Simulation summary

1. IGZO [P2/m, monoclinic], O self-interstitial next to a Si-on-Ga substitution, Ga and Zn ordered in rows, charge +1, C1 but nearly Cs symmetry, local vibrational mode: the highest of 4, mainly a stretch of O-O: RPBE at r²SCAN's lattice (remark: its lab check passed, but had no case like this) harmonic wavenumber 973 1/cm
2. the gas-phase reaction GeMe3 → GeMe2 + Me: ωB97M(2)//PBE0-D3(BJ) (remark: a structure keeps a stray imaginary mode) bond dissociation enthalpy at 298 K 208.2 kJ mol⁻¹
3. the reaction AlF2* → AlF* + F* on Mo(111): optB88-vdW//rev-vdW-DF2 (remark: the same calculation in rev-vdW-DF2 missed its lab check) forward barrier Ea,fwd, referenced to the adsorbed reactant 0.71 eV
4. interstitial N in a stack of amorphous HfO2 between TiN(001) electrodes with 5.2 more O per nm², 1.2 Å from the electrode's outer plane at interface 1, 8.6×10¹³ per cm²: HSE06 hybrid DFT (remark: one site in one model; includes another atom's leaving its site) number of electrons donated to the metal gate by the defect, Bader partitioning -1.31, Bader effective charge of the N atom (negative = electrons gained) -0.95 e
5. Si(111) surface with each topmost Si atom bonded to one H atom, etch step (*Si)3Si• + Cl2(g) → (*Si)3SiCl + Cl(g) (the dangling bond taking Cl from Cl2), supercell cross-section 1.15 nm²: RPBE//r²SCAN+rVV10 (remark: not checked against measurements; other bonds change too) desorption energy E_des of the volatile product 1.14 eV
6. dimolybdenum nitride [I4₁/amd, tetragonal], randomly placed Cl atoms on N sites, concentration 36% on the nitrogen sublattice, 12.0 per 100 sites overall, frozen ions, orientationally averaged: LDA + Kubo-Greenwood on PBEsol geometries (remark: not checked against measurements; the perfect host distorts too; even the perfect host changes shape in PBEsol, so it may not keep this structure; the lattice partly rebuilt itself on relaxing; a cell changed shape, which a film might not allow; not fully relaxed) residual (zero-temperature) resistivity 148 μΩ·cm, ratio of residual resistivity ρ0 to defect content 12 μΩ cm per % of sites
7. the second transition state in the aqueous cleavage of the Ge-O bond of Ge(OH)3-OSiH3 (a cluster model of SiGe's oxide) by NH2OH (by its O), 3 further explicit waters, etchant at 1 mol/L, associative path; at this point: Ge-O breaks and H transfer: B3LYP-D4/C-PCM d(Ge–O) for the bond to the leaving group 2.269 Å, imaginary-mode frequency νi (magnitude) 122 1/cm
8. a free-standing (-111) film of 5 cation layers cut from monoclinic (P21/c) ZrO2, with 4 × (O added as a peroxide) on each face per 44 Å² cell: r²SCAN+rVV10 (remark: not checked against measurements) avg. cation Bader charge, cation layer no. 1 from surface, avg. of both faces 2.63 e, avg. cation Bader charge, cation layer no. 2 from surface, avg. of both faces 2.67 e, avg. cation Bader charge, cation layer no. 3 from surface, avg. of both faces 2.68 e
9. Ni12 P7 Zr2 [P6̄, hexagonal]: r2SCAN meta-GGA a 8.936 Å, c-axis length 3.570 Å; vs measured: a = 8.994, c = 3.575 Å (diffraction)
10. amorphous SiO₂ with 4.1 OH/nm², reaction O-H* + MoCl5 → O-MoCl4* + HCl at a full inhibitor layer of trimethoxy(phenyl)silane (bound by SiPh(OMe)3 + H* → SiC8H11O2* + CH4O; 2.1 per nm²), simulation cell cross-section 1.45 nm²: r²SCAN+rVV10 (remark: not checked against measurements; an unconfirmed saddle; one patch of a glass that a learned potential made; the slab has a lower form) TS energy relative to separated reactants 0.10 eV, activation energy Ea referenced to the adsorbed state 0.78 eV, transition-state destabilization by the inhibitor (positive if raised), inhibited minus uninhibited surface at their respective best sites 0.52 eV
11. F at the Rh Σ3 (112)[11̄0] symmetric tilt GB (fcc), solute coverage of one atom per 0.71 nm²: DFT (PBEsol) (remark: only its sign in r2SCAN was checked against measurements) Rice-Wang strengthening energy per solute atom (positive = strengthening, negative = embrittling), solute left at its as-cleaved site -1.71 eV
12. the gas-phase dissociation Sc(OMe) → Sc + OCH3: r²SCAN-D4//ωB97X-D3(BJ) (remark: not checked against measurements) BDE(0 K) 4.60 eV
13. gas-phase ion-pair formation e⁻ + SiCpMe3 → SiCpMe2⁺ + CH3⁻ + e⁻: ωB97M-V//ωB97X-D3(BJ) (remark: not checked against measurements) thermodynamic energy threshold E_thr at 0 K 9.32 eV
14. Si-terminated TiSi(210) (lattice constants b < c < a) with adsorbed TiI₃: RPBE//rev-vdW-DF2 (remark: the same calculation in rev-vdW-DF2 missed its lab check on binding energies) ΔG_ads (harmonic approximation, 200 °C, 10 Pa) -0.65 eV, ΔG_ads (harmonic approximation, 300 °C, 10 Pa) -0.36 eV, ΔG_ads (harmonic approximation, 400 °C, 10 Pa) -0.07 eV
15. bare W(110), tetrakis(dimethylamido)hafnium adsorbed on a full inhibitor layer of iodoethane (bound by EtI → C2H4* + I* + ½ H2; 2.7 per nm²), less one molecule per cell,, 1.48 nm² cell: r²SCAN+rVV10 (remark: the reference layer relaxed to a lower form) shortest H–W distance between the molecule and the surface (H in the molecule, W in the surface) 2.49 Å, Δz of the precursor's Hf from the undisturbed layer's top heavy atom, positive above it 2.9 Å, Bader charge of the adsorbate -0.03 e
16. otherwise H-covered Ge(001)-2×1, reaction B2H6(g) → BH3* + BH3(g) (dissociative adsorption; one BH3 stays on the Ge atom) at the two atoms of one dimer (bare Ge and bare Si), 2.56 nm² cell: r²SCAN+rVV10 zero-point energy correction to the adsorption energy before reaction 0.02 eV, zero-point vibrational energy (ZPVE) correction to the reaction energy between separated reactants and separated products -0.19 eV
17. Si(OSiH₃)₂(OH)-OH in water, prior to attack on the bond marked by the dash: ωB97M-V/SMD//B3LYP-D4 WBI(Si–O_leaving) 0.75, intrinsic atomic orbital partial charge on the central silicon atom 1.96 e, net atomic charge of the leaving O from IAO population analysis -0.91 e, HOMO energy -11.099 eV, LUMO energy (may be a diffuse state) 0.637 eV
18. Mn_Se defect in a free-standing 2H-WSe₂ monolayer: dielectric-dependent range-separated hybrid r²SCAN (remark: such values missed their lab check) (+1/0) thermodynamic transition level above the valence band edge 0.32 eV, (+1/0) thermodynamic transition level below the conduction band edge 2.26 eV, absolute (+1/0) transition level (vacuum level = 0) -5.45 eV, (0/−1) thermodynamic transition level above the valence band edge 2.16 eV, (0/−1) thermodynamic transition level below the conduction band edge 0.42 eV, absolute (0/-1) transition level (vacuum level = 0) -3.61 eV
19. TiN (100), bare, reaction BuSH → SBu* + H* (by S-H scission, with the H going to the surface's N; BuSH = butanethiol), simulation cell cross-section 1.16 nm²: rev-vdW-DF2//r²SCAN+rVV10 (remark: not checked against measurements) reaction energy to the adsorbed products, relative to the separated reactants -0.86 eV
20. amorphous ternary oxide containing gallium and zinc in a mole ratio of 1 to 1, metal with a share of the trapped electrons at an O vacancy holding one H (charge -1; with two electrons trapped on metals): r²SCAN ΔSCF (remark: not checked against measurements; a learned potential made the glass; most sites are probably less stable than at charge +1) Ga 2p XPS BE shift variability between sites where the probed atom is Ga (1 SD, n = 8) 0.28 eV, Zn 2p XPS BE shift variability between sites where the probed atom is Zn (1 SD, n = 4) 0.38 eV
21. hydroxylated m-HfO₂(1̄11) (2.3 terminal OH and 2.3 μ-OH per nm²), band of the bend of OH bonded to Hf (mixed with the torsion of OH bonded to Hf; the higher in wavenumber of 2 such; one mode per cell) at the reacting site after the step Mo(CO)6 → Mo(CO)5* + CO, supercell cross-section 1.3 nm²: DFT (PBEsol) (remark: such values missed their lab check in r2SCAN+rVV10; the product may have lower forms) harmonic wavenumber 757 1/cm
22. (benzene)(1,3-cyclohexadiene)ruthenium adsorbed on bare Ru(0001), not dissociated, surface concentration 0.99E14 cm-2: r²SCAN+rVV10 (remark: partly dissociated, with a bond stretched by over 18%; at best metastable, as a reacted form is lower in r2SCAN+rVV10) E_def(surface) 0.26 eV, ΔE_def of the adsorbate 5.48 eV, adsorbate-surface interaction energy relative to the deformed fragments -8.34 eV, E_ads,nl (nonlocal dispersion part of the adsorption energy) -1.33 eV
23. CH₃ adsorbed on Si-terminated tetragonal WSi₂(112), cell cross-section 1.24 nm^2: optB88-vdW//rev-vdW-DF2 (remark: not checked against measurements; the surface itself rearranges; at best metastable in rev-vdW-DF2) E_ads per adsorbate at 11.3 nm⁻² (average, negative = bound) -1.80 eV
24. aqueous conversion of [ReOF5(H2O)] (pentagonal bipyramidal, singlet) to [ReOF5] (octahedral, singlet), balanced with H2O(l): PBE0-D3(BJ)/SMD//B3LYP-D4 with no outer waters (remark: not checked against measurements) change in standard Gibbs free energy at 25 °C -10.1 kJ mol⁻¹